When gold at the zinc position (Au$_{\mathrm{Zn}}$) in ZnMg$_3$O$_4$ (P3m1) (1 of 4 replaced) is calculated with r2SCAN, the lattice parameter along the a axis is 3.250 Å, the lattice constant c is 10.56 Å, the average nearest-neighbor distance at the 4-coordinate dopant site is 2.220 Å and the atomic volume change ΔΩ/Ω$_0$ is 2.033 %.
When the (100) surface plane of VHfSi (P4/nmm) (film thickness 9.1 Å) is calculated with LDA (remark: doubtful: it includes the strain energy of another functional's geometry), the surface energy is 2.94 J m-2.
When a 2D form of InS (P6$_3$/mmc) (number of layers: 1) is calculated with HSE06@PBE, the EA is 4.26 eV.
We ran MACE-MPA-0 (machine-learned potential) on a neutral missing cobalt atom (v$_{\mathrm{Co}}$) (next to 9 Co and 3 Ir) in Co$_3$Ir (P-6m2) (supercell size: 36 atoms, chemical potential limit: Co-rich) and found that its E$_{form}$ is 1.72 eV.
We ran PBEsol on the (010) surface plane of B27 TiSi (film thickness 7.2 Å) and found that its total DOS at the Fermi energy is 0.601 states/eV per atom.
We ran AM05 on the (10-10) surface plane of WN (P6$_3$mc) (film thickness 7.5 Å) (remark: doubtful: the cells may differ in a second way, such as a distortion that only some of them made, so their differences needn't come from the stated change) and found that its E$_{vac}$ − E$_F$ is 4.25 eV. Experiment gives WN (phase not stated) a work function of 5 eV (capacitor top electrode material).
When barium at the strontium position (Ba$_{\mathrm{Sr}}$) in CaC2-type SrC$_2$ (1 of 8 replaced) is calculated with r2SCAN, the substitution energy is 0.35 eV.
We ran PBE+D3(BJ) on a 2D form of SrSbSe$_3$ (R-3) (number of layers: 1) and found that its energy of cleavage is 0.26 J m-2.
When Li4ClF3 (Pm-3m) is calculated with PBEsol+D3, the calculated band-gap energy is 7.35 eV.
When the (11-20) surface plane of ilmenite TiMgO$_3$ (film thickness 5.1 Å) is calculated with PBEsol, the calculated band-gap energy is 3.13 eV. As measured, bulk TiMgO3 (R-3) has a band gap of 3.7 eV (298 K).
When the (11-20) surface of NaBiS2 (R-3m) (4.0 Å film) is calculated with PBE+D3(BJ), the EA is 2.55 eV.
We ran LDA on the (0001) surface plane of A-type Y$_2$O$_3$ (film thickness 5.9 Å) and found that its ionization potential (IP) is 6.77 eV.
We ran PBEsol on selenium at the antimony position (Se$_{\mathrm{Sb}}$) in CaLiSb (P4/nmm) (+1% biaxial strain in the (001) plane (indexed on the ordered cell), 1 in 8) (remark: doubtful: the moment doesn't fit the electron count, so bands are partly filled on this k-mesh) and found that its calculated widest DOS gap near the Fermi level E$_F$ is 0.841 eV and its calculated E$_{gap}$ (HOMO-LUMO) is 0.000 eV.
When TiZrCa$_2$O$_6$ (I4/m) is calculated with PBE, the largest normal-mode wavenumber at the simulation cell's Brillouin-zone center is 798.0 cm⁻¹.
When the (0001) surface plane of Te (P3$_1$21) (film thickness 8.0 Å) is calculated with PBE (remark: doubtful: it includes the strain energy of another functional's geometry), the surface energy is 0.55 J m-2.
When the (11-20) surface plane of InZnScO$_4$ (R3m) (film thickness 8.5 Å) is calculated with LDA, the EA is 3.90 eV.
We ran LDA on GaIn$_3$P$_4$ (P-43m) and found that its Voigt–Reuss–Hill shear modulus is 37.97 GPa, its E$_{Hill}$ is 97.47 GPa, its mixing energy relative to InP and GaP in the F-43m structure is 16.66 meV per atom, its polycrystalline Poisson's ratio ν (Hill average) is 0.283, its theoretical Vickers hardness (H$_v$, empirical model) is 5.734 GPa and its longitudinal wave velocity of the polycrystalline aggregate is 5.144 km/s.
When antimony at the silicon position (Sb$_{\mathrm{Si}}$) in stishovite (SiO$_2$) (1 of 8 replaced) is calculated with PBE (remark: doubtful), the total spin moment per cell is 0.497 μB and the largest single-site spin moment (m$_{max}$) is 0.086 μB.
We ran SCC-DFTB (tight binding) on β-tin Si (I4$_1$/amd) and found that its DOS within ~0.4 eV of E$_F$ is 0.403 states/eV per atom.
We ran PBE0@PBE on AlGa$_2$N$_3$ (P3m1) and found that its calculated minimum direct band gap is 4.292 eV. Measurements on AlGa2N3 (alloy, P63mc) find a band gap of 4.09 eV (film, photoluminescence peak).
We ran MACE-MPA-0 (machine-learned potential) on Sn$_2$TiHfO$_8$ (P3m1) and found that its volume is 28.8 Å³/atom.
When palladium at the copper position (Pd$_{\mathrm{Cu}}$) in stannite-type SnCdCu$_2$Te$_4$ (1 of 8 replaced) is calculated with TPSS (remark: doubtful), the total spin moment per cell is 0.500 μB and the largest single-site spin moment (m$_{max}$) is 0.158 μB.
When the (11-20) surface plane of WC-type TaC (P-6m2) (film thickness 9.1 Å) is calculated with PBEsol, the E$_{vac}$ − E$_F$ is 4.17 eV. In the lab, TaC (Fm-3m) shows a work function of 3.8 eV.
When Sn$_2$CuAu (P3m1) is calculated with SevenNet-0 (machine-learned potential), the Voigt–Reuss–Hill shear modulus is 14.08 GPa, the E$_{Hill}$ is 39.75 GPa, the elastic constant C$_{11}$ is 89.09 GPa, the elastic constant C$_{12}$ is 71.47 GPa, the elastic constant C$_{13}$ is 62.33 GPa and the elastic constant C$_{33}$ is 102.8 GPa.
We ran HSE06 on a 2D form of Bi$_2$Sb$_2$Se$_3$Te$_3$ (C2/m) (number of layers: 1) and found that its calculated minimum direct band gap is 1.349 eV.
We ran WC on the (111) surface of Rb2OsBr6 (Fm-3m) (6.0 Å film) and found that its E$_{vac}$ − E$_F$ is 4.82 eV.
We ran PBE0 on a neutral In vacancy (site 1 of 3) in In3GaAl2P6 (P3m1) (36-atom cell) (remark: doubtful) and found that its calculated widest DOS gap near the Fermi level E$_F$ is 0.427 eV and its total spin moment per cell is 1 μB.
We ran PBE on the (11-20) surface plane of Nb$_3$ZrC$_4$ (R-3m) (film thickness 4.8 Å) (remark: doubtful: it includes the strain energy of another functional's geometry) and found that its surface energy is 3.18 J m-2.
We ran HSE06@PBE on the (100) surface of Bi2OSe2 (P4/nmm) (8.1 Å film) and found that its calculated band-gap energy is 1.35 eV.
When a neutral O interstitial in TaPtS2Se2 (P-3m1) (24-atom cell) is calculated with PBE+D3(BJ), the DOS within ~0.4 eV of E$_F$ is 0.292 states/eV per atom.
When fcc Sn is calculated with PET-OMat-S (machine-learned potential), the volume is 28.0 Å³/atom. As measured, Sn (I41/amd) has a volume of 27.06 Å³/atom (298 K, diffraction).
We ran r2SCAN on Zn$_3$CaO$_4$ (R3m) and found that its lattice parameter along the a axis is 3.324 Å and its lattice constant c is 32.77 Å.